First-principles data

1. cubic calcium titanate (Pm-3m), constrained to the SrTiO3 lattice: GGA-PBEsol (remark: without LO-TO splitting) highest zone-center phonon 540 cm-1
2. trigonal Al3 As1 P2 (P3m1), constrained to the Ga3P2As lattice: GFN1-xTB (tight binding) (remark: without LO-TO splitting) highest zone-center phonon 372 cm-1
3. 1T-hafnium diselenide, -1.5% uniaxial deformation along [11-20], cell otherwise fixed: LDA (remark: without LO-TO splitting) highest zone-center phonon 223 cm-1
4. 2H-tungsten diselenide (P6_3/mmc), under biaxial strain of -1.2% in the (0001) plane: optB88-vdW (remark: without LO-TO splitting) highest zone-center phonon 299 cm-1 [experimental value: unstrained WSe2 (P63/mmc): highest zone-centre phonon 310 cm⁻¹ (resonant Raman scattering)]
5. B2 TaRu (Pm-3m): r²SCAN (remark: without LO-TO splitting) highest zone-center phonon 141 cm-1
6. tetragonal C3 Hf2 Zr1 (I4/mmm), constrained to the Hf2TiC3 lattice: GGA-PBEsol (remark: without LO-TO splitting) highest zone-center phonon 674 cm-1
7. tetragonal lanthanum scandate (I4/mcm): SevenNet-0 (machine-learned potential) (remark: without LO-TO splitting) highest zone-center phonon 709 cm-1
8. orthorhombic Hf2 Si4 Ti1 Zr1 (Pmm2): PET-MAD-S 1.6 (machine-learned potential) (remark: without LO-TO splitting) highest zone-center phonon 376 cm-1